formula  symmetry  method  bulk modulus [GPa]  experiment
Mn2V3O8  C2/m  r²SCAN+U  149  -
BaGa  R-3m  r²SCAN+rVV10  20  -
MgZnTeS  P3m1  r²SCAN+rVV10  54  -
ReAl8Cd15Ag8O32  #1  r²SCAN  99  -
Hg3TeS2  #5  r²SCAN+rVV10  23  -
GaBP2  #122  r²SCAN  121  -
MnTa2B2  #127  r²SCAN  257  -
CdCu2GeTeS3  #8  r²SCAN  69  -
HoAsSe  Pnma  r²SCAN  82  -
Th2Ir4Ga3  Cmce  r²SCAN  172  -
Mg2SnO4 (magnesium orthostannate)  #74  r²SCAN+rVV10  147  -
Ta6C5  #12  r²SCAN  286  -
ZrSiS (zirconium silicon sulfide)  #129  r²SCAN  133  bulk modulus = 141 GPa (tetragonal PbFCl-type, high-pressure synchrotron XRD)
IrBa2O4  #139  r²SCAN+rVV10  134  -
BiTl7  #139  r²SCAN+rVV10  37  -
VTi6O12  #148  r²SCAN  197  -
Lu2CBi  #194  r²SCAN  92  -
Ti2CAs  #194  r²SCAN  182  -
Pd7ZrSm8Sb16  #119  r²SCAN  73  -
AuK2AsS4  #11  r²SCAN+rVV10  21  -
Cu2CdGeTeSe3  Cm  r²SCAN  60  -
LiLaC2N4  #11  r²SCAN+rVV10  84  -
Mn6ZrGe6  #191  r²SCAN  144  -
HgCd5O6  C2/m  r²SCAN  145  -